DFT results

Calculations on cubic gallium phosphide with LAK yield a ΔE<sub>f</sub> of -0.6 eV per atom. Experiment gives it a formation enthalpy of -102.5 kJ/mol (cubic, 298 K).
Calculations on D022 niobium trialuminide with GGA-PBEsol yield a ΔE<sub>f</sub> of -0.4 eV per atom.
With HSE, we obtain for orthorhombic lead chloride a calculated direct band gap of 4.99 eV. In experiments on it, the band gap is 4.86 eV (orthorhombic, 5 K, from n=1 and n=2 excitons, assumed hydrogenic, exciton series).
With PBE0, we obtain for SnGa<sub>4</sub>S<sub>7</sub> in Pc a lattice parameter a of 7.329 Å, a unit cell dimension b of 6.445 Å, a c of 12.558 Å and a crystallographic angle β of 106.08 deg. Experimentally, it has a = 7.269, b = 6.361, c = 12.408 Å (293 K, X-ray diffraction, on the paper's own axes).
Calculations on ferroelectric lithium niobate with HSE06+D3 yield a lattice parameter a of 5.066 Å and a c of 13.716 Å. As measured, it has a = 5.148 Å (trigonal, single crystal).
Calculations on AgAsSe<sub>2</sub> in R-3m with revPBE yield a calculated energy gap of 0.0 eV. When AgAsSe2 (rocksalt (B1), Fm-3m) is measured, the band gap is 0.9 eV.
With RPBE, we obtain for CdCl2-type NiI2 in R-3m a ΔE<sub>f</sub> of -0.1 eV per atom. Experiment gives NiI2 (R-3m) a formation enthalpy of -96.65 kJ/mol (298 K).
Calculations on Pb2VO2(SeO3)2Cl in P21 (on the r2SCAN structure) with PBE0 yield a calculated direct band gap of 3.36 eV.
With revPBE, we obtain for ε-iron monosilicide an elastic constant C<sub>33</sub> of 372 GPa, an elastic constant C<sub>44</sub> of 151 GPa and an elastic constant C<sub>66</sub> of 151 GPa. Experimentally, it has a C44 of 125.2 GPa (single crystal, 300 K).
Calculations on green phase BaTm2CuO5 with B3LYP (remark: of the electrons alone, at long wavelengths) yield a refractive index n of 2.05 and a linear birefringence of 0.0730.
With RPBE, we obtain for zinc blende copper(I) chloride in F-43m a static dielectric constant ε<sub>0</sub> of 12. Experimentally, it has a static permittivity of 7.7 (zincblende, at 10^9-10^10 Hz, microwave).
With GGA-PBE, we obtain for Tl2TeI6 in P21/c a ΔE<sub>f</sub> of -0.4 eV per atom.
Calculations on Hg<sub>2</sub>Pt in P4/mmm with HSE06, corrected for spin-orbit coupling yield a ΔE<sub>f</sub> of -0.2 eV per atom. When it is measured, the formation enthalpy is -5.5 kcal/mol.
With GGA-PBE, we obtain for zinc-blende InP in F-43m a lattice parameter a of 5.959 Å. In the lab, it shows a = 5.87 Å (cubic, single crystal).
With HSE, we obtain for wurtzite magnesium telluride in P6<sub>3</sub>mc a calculated energy gap of 3.3 eV. Measurements on it find a band gap of 3.49 eV (β, wurtzite, direct).
Calculations on dichromium nitride in P-31m with r²SCAN yield a ΔE<sub>f</sub> of -0.4 eV per atom. Measurements on it find a formation enthalpy of -26.3 kcal/mol (298 K).
With B3LYP, we obtain for cubic vacancy-ordered double perovskite rubidium hexaiodotellurate a lattice parameter a of 12.185 Å.
With AM05, we obtain for rhombohedral zinc germanate an atomic volume of 13 Å^3/atom. When it is measured, the volume is 13.41 Å³/atom (diffraction).
Calculations on CsCl-type PdLu with MS2 yield an atomic volume of 20 Å^3/atom. When PdLu (Pm-3m) is measured, the volume is 19.91 Å³/atom (diffraction).
With HSE06+D3, we obtain for D022 tantalum trialuminide a ΔE<sub>f</sub> of -0.4 eV per atom. Measurements on it find a formation enthalpy of -26.1 kcal/mol (298 K).
Calculations on Ag8GeS6 in Pna21 (on the r2SCAN structure) with DD-RSH-CAM with spin-orbit coupling yield a calculated energy gap of 1.8 eV. When it is measured, the band gap is 1.39 eV (single crystal, photocurrent quantum yield spectra).
Calculations on chrysoberyl (beryllium aluminate) with optB88-vdW yield an atomic volume of 8 Å^3/atom. Measurements on BeAl2O4 (Pnma) find a volume of 8.14 Å³/atom (diffraction).
With RPA, we obtain for cubic calcium zirconate in Pm-3m (with r2SCAN cell and atomic positions) (remark: from hcp Zr) a ΔE<sub>f</sub> of -3.4 eV per atom. Experiment gives CaZrO3 (Pnma) a formation enthalpy of -1776 kJ/mol (powder, 298.15 K, hydrofluoric acid solution calorimetry).
With B3LYP, we obtain for 8H hexagonal perovskite Ta<sub>3</sub>Ba<sub>4</sub>LiO<sub>12</sub> a ΔE<sub>f</sub> of -3.2 eV per atom.